Calculated properties

InGaSe2 in P-3m1, sheet, 4 layers by PBEsol+D3(BJ) -> ionization potential 5.49 eV
orthorhombic GeSnO4 in No. 65, (010) surface, 13.3 Å thick layer by rev-vdW-DF2 -> ionization potential 7.63 eV
alpha-Ga2O3, (10-11) surface, 8.3 Å thick layer by PBE -> ionization potential 7.35 eV
rhombohedral Al2CS in No. 160, (11-20) surface, 8.6 Å thick layer by PBEsol -> ionization potential 4.66 eV
BiSbSTe2 in C2/m, sheet, 2 layers by PBE+D3(BJ) -> ionization potential 4.91 eV
rhombohedral GeBi2Te4 in No. 166, two-dimensional (2D) nanosheet, 2 monolayers by vdW-DF-cx -> ionization potential 5.06 eV
PbSnI4, two-dimensional (2D) nanosheet by HSEsol -> ionization potential 6.64 eV
anticotunnite Na2S, (001) surface, 4.2 Å thick layer by RPBE -> ionization potential 2.93 eV
CdMnCl4 in P2/m, sheet, 2 layers by HSE06 -> ionization potential 7.91 eV
monoclinic PbSnTe2 in No. 12, (010) surface, 9.2 Å thick layer by r²SCAN+rVV10 -> ionization potential 4.68 eV
trigonal Lu2O3 in No. 164, (0001) surface, 16.9 Å thick layer by r2SCAN -> ionization potential 6.96 eV
monoclinic WMoTe4 in No. 8, two-dimensional (2D) nanosheet, 2 monolayers by HSE06 (remark: doubtful) -> ionization potential 5.04 eV
rhombohedral WSTe in No. 160, two-dimensional (2D) nanosheet, 2 monolayers by PBE+D3(BJ) (remark: doubtful) -> ionization potential 5.70 eV
rhombohedral Pb2CGe in No. 160, (11-20) surface, 4.0 Å thick layer by r²SCAN+SOC -> ionization potential 4.53 eV
3R-MoS2 in No. 160, two-dimensional (2D) nanosheet, 3 monolayers by r2SCAN (remark: doubtful) -> ionization potential 5.52 eV [experimental value: MoS2 (2H monolayer, P63/mmc): ionisation energy 6.02 eV (monolayer, UPS)]
arsenolamprite (As), two-dimensional (2D) nanosheet, 3 monolayers by r²SCAN+rVV10 -> ionization potential 4.55 eV
Ge4H, two-dimensional (2D) nanosheet, Br substitution at the outermost H sites by PBEsol -> ionization potential 5.40 eV
trigonal In5GaN6 in No. 157, (10-10) surface, 15.6 Å thick layer by optB88-vdW -> ionization potential 5.50 eV
In3GaSe4 in Pm, sheet, 2 layers by PBE0@PBE (remark: doubtful) -> ionization potential 6.41 eV
trigonal HgZnTe2 in No. 156, (11-20) surface, 4.5 Å thick layer by PBEsol -> ionization potential 5.53 eV
orthorhombic Cs2O in No. 58, (001) surface, 10.5 Å thick layer by PBEsol+D3 -> ionization potential 1.03 eV
PbSnSSe in R3m, (11-20) surface, 8.4 Å film by rVV10 -> ionization potential 4.66 eV
In2TeSe in R3m, sheet, 1 layer by r²SCAN+D3(BJ) (remark: doubtful) -> ionization potential 5.90 eV
orthorhombic InBr in No. 63, two-dimensional (2D) nanosheet, 3 monolayers by LDA -> ionization potential 4.76 eV
orthorhombic TiSnF8 in No. 65, two-dimensional (2D) nanosheet, 2 monolayers by PBE+D3(BJ) -> ionization potential 10.55 eV
vacancy-ordered double perovskite Cs2HfCl6, (111) surface, 17.9 Å thick layer by HSE06@PBE -> ionization potential 7.79 eV
tetragonal MgTa2O6 in No. 136, (001) surface, 4.6 Å thick layer by HSE06@PBE -> ionization potential 8.60 eV
orthorhombic TlPbI3 in No. 63, (110) surface, 13.1 Å thick layer by r2SCAN -> ionization potential 6.18 eV
tetragonal KInTe2 in No. 140, (101) surface, 11.3 Å thick layer by SCAN -> ionization potential 5.02 eV
trigonal In2AsSb in No. 156, (11-20) surface, 6.7 Å thick layer by HSE06 -> ionization potential 5.38 eV
monoclinic Ti2AsPCl2 in No. 6, two-dimensional (2D) nanosheet, 2 monolayers by PBE+D3(BJ) (remark: doubtful) -> ionization potential 4.99 eV
AuTeI in P21/c, (001) surface, 10.7 Å film by r2SCAN -> ionization potential 6.20 eV